{"formula": "Ba₂(O₂)F₂", "sg": "C2/m", "xc": "AFQMC on the volume (with the RPA's size correction)", "auxiliary-field QMC bulk modulus B [GPa]": 70, "equilibrium volume V_0 from auxiliary-field QMC [Å³ per atom]": 17.89, "relative change in cell volume on going from DFT to auxiliary-field QMC [%]": -0.7}
{"formula": "ordered Ga₀.₅Al₀.₅N", "sg": "P3m1", "xc": "AFQMC on the volume (with the RPA's size correction)", "auxiliary-field QMC bulk modulus B [GPa]": 199, "equilibrium volume V_0 from auxiliary-field QMC [Å³ per atom]": 10.99, "relative change in cell volume on going from DFT to auxiliary-field QMC [%]": 0.8}
{"formula": "Ba2HgTeO6", "sg": "R-3", "xc": "AFQMC on the volume (with the RPA's size correction)", "auxiliary-field QMC bulk modulus B [GPa]": 123, "equilibrium volume V_0 from auxiliary-field QMC [Å³ per atom]": 14.98, "relative change in cell volume on going from DFT to auxiliary-field QMC [%]": -1.4}
{"formula": "CsMgBr₃", "sg": "P6₃/mmc", "xc": "AFQMC on the volume (with the RPA's size correction)", "auxiliary-field QMC bulk modulus B [GPa]": 17.9, "equilibrium volume V_0 from auxiliary-field QMC [Å³ per atom]": 31.41, "relative change in cell volume on going from DFT to auxiliary-field QMC [%]": -1.3}
{"formula": "zinc-blende GaAs", "expt.": "bulk modulus 74.8 GPa, volume 22.59 Å³/atom (diffraction)", "xc": "AFQMC on the volume (with the RPA's size correction)", "auxiliary-field QMC bulk modulus B [GPa]": 87, "equilibrium volume V_0 from auxiliary-field QMC [Å³ per atom]": 22.54, "relative change in cell volume on going from DFT to auxiliary-field QMC [%]": -0.9}
{"formula": "Ag₂GaBSe₄", "sg": "I-4", "xc": "AFQMC on the volume (with the RPA's size correction)", "auxiliary-field QMC bulk modulus B [GPa]": 71.7, "equilibrium volume V_0 from auxiliary-field QMC [Å³ per atom]": 21.58, "relative change in cell volume on going from DFT to auxiliary-field QMC [%]": -0.2}
{"formula": "zircon-type ScAsO₄", "xc": "AFQMC on the volume (with the RPA's size correction)", "auxiliary-field QMC bulk modulus B [GPa]": 158.2, "equilibrium volume V_0 from auxiliary-field QMC [Å³ per atom]": 11.44, "relative change in cell volume on going from DFT to auxiliary-field QMC [%]": -0.8}
{"formula": "Y₂SeS₂", "sg": "Immm", "xc": "AFQMC on the volume (with the RPA's size correction)", "auxiliary-field QMC bulk modulus B [GPa]": 52.7, "equilibrium volume V_0 from auxiliary-field QMC [Å³ per atom]": 27.22, "relative change in cell volume on going from DFT to auxiliary-field QMC [%]": -1.6}